DFT results

formula & symmetry & case & method & calculated band gap [eV] & measured \\
\hline
MoWNb$_2$Se$_8$ & Imm2 & - & DFT (LDA) & 0.00 & - \\
Cd$_5$S$_2$Se$_3$ & C2/m & +4.5% shear strain between [100] and [010] & PBE+D3 & 0.00 & - \\
AlInSc$_2$O$_6$ & P-6m2 & on the lattice of Sc2GaAlO6 & PBE0 & 5.34 & - \\
BaZnF4 & R-3m & - & DFT-PBEsol & 3.67 & - \\
Ca2VN3 & C2/c & - & DFT-HSE06 & 2.75 & - \\
anatase TiO$_2$ & - & -3% biaxial strain in the (110) plane & DFT-HSE06 & 3.43 & unstrained TiO2 (anatase, I41/amd): band gap 3.3 eV (approximate value) \\
ZrMoCN & P3m1 & - & DFT (LDA) & 0.00 & - \\
CdSnSiGeO7 & P1 & -2.4% uniaxial strain along [010] & DFT-r2SCAN & 3.09 & - \\
Al$_2$GaIn$_3$N$_6$ & Cm & +2.4% biaxial strain in the (001) plane & HSE06@PBE & 1.91 & - \\
2H-AlN & - & -2.4% uniaxial strain along [11-20] & HSE06@PBE & 5.72 & unstrained AlN (P63mc): band gap 5.9 eV \\
Mo2SSe3 & - & sheet, +2.25% biaxial strain in its plane & PBE+rVV10L & 1.36 & - \\
MoTi$_2$S$_4$Se$_2$ & - & two-dimensional crystal & DFT-HSE06 & 0.34 & - \\
WSn2ReS8 & P3m1 & - & PBE+D3(BJ) & 0.00 & - \\
AlScN$_2$ & P3m1 & - & LAK & 3.63 & - \\
GaLaBaO$_4$ & I4mm & - & HSE06@PBE & 4.84 & - \\
NbTaK$_2$O$_6$ & Fm-3m & - & WC & 1.69 & KTa0.5Nb0.5O3 (alloy): band gap 3.6 eV \\
Sn3Ge3Si2 & Pmm2 & - & PBE0 & 0.00 & - \\
AlIn$_2$As$_3$ & P3m1 & -1% uniaxial strain along [1-100] & HSE03 & 0.86 & - \\
Au$_2$Gd & P6/mmm & at 3 GPa & WC & 0.00 & - \\
Au$_2$Mn & I4/mmm & +2.4% biaxial strain in the (001) plane & DFT-PBEsol & 0.00 & - \\
HfAl$_2$CaO$_6$ & P4/mmm & - & HSE06@PBE & 3.98 & - \\
SnO$_2$ & Fd-3m & - & DFT-HSE06 & 3.30 & SnO2 (rutile, P42/mnm): band gap 3.8 eV (powder, UV-vis-NIR diffuse reflectance) \\
Pb2SSe & P4/nmm & - & r2SCAN+rVV10 & 0.53 & PbS0.5Se0.5 (alloy, Fm-3m): band gap 0.33 eV (300 K) \\
SbNbO4 & Pna21 & -0.5% biaxial strain in the (001) plane & HSE06@PBE & 4.02 & unstrained SbNbO4 (Pna21): band gap 3.1 eV (powder) \\
TaZrSi$_2$ & Pmmm & - & SCAN & 0.00 & - \\
SiSe2 & P-3m1 & - & DFT-HSE06 & 1.00 & SiSe2 (phase not stated): band gap 2.4 eV \\
Ba2Bi2O2Se3 & C2/m & -1.5% uniaxial strain along [010] & DFT-PBEsol & 1.35 & - \\
PtSi$_5$C$_5$Sn & P3m1 & - & DFT-PBE & 0.00 & - \\
HfTi3O8 & P2/m & -2.4% biaxial strain in the (001) plane & RPBE & 2.04 & - \\
MoSSe & P-6m2 & +2% biaxial strain in the (0001) plane & PBE0 & 1.34 & MoSSe (P3m1): band gap 1.96 eV (film, 1 layer, 13 K, scanning tunnelling spectroscopy) \\
Nb$_2$CS & Pmc2$_1$ & at 4.5 GPa & DFT-r2SCAN & 0.00 & Nb2CS (Tm2SC type) at ambient pressure: band gap 0 eV (a metal, no gap) \\
rutile HfO2 & P42/mnm & - & revPBE & 4.05 & HfO2 (monoclinic, P21/c): band gap 5.7 eV \\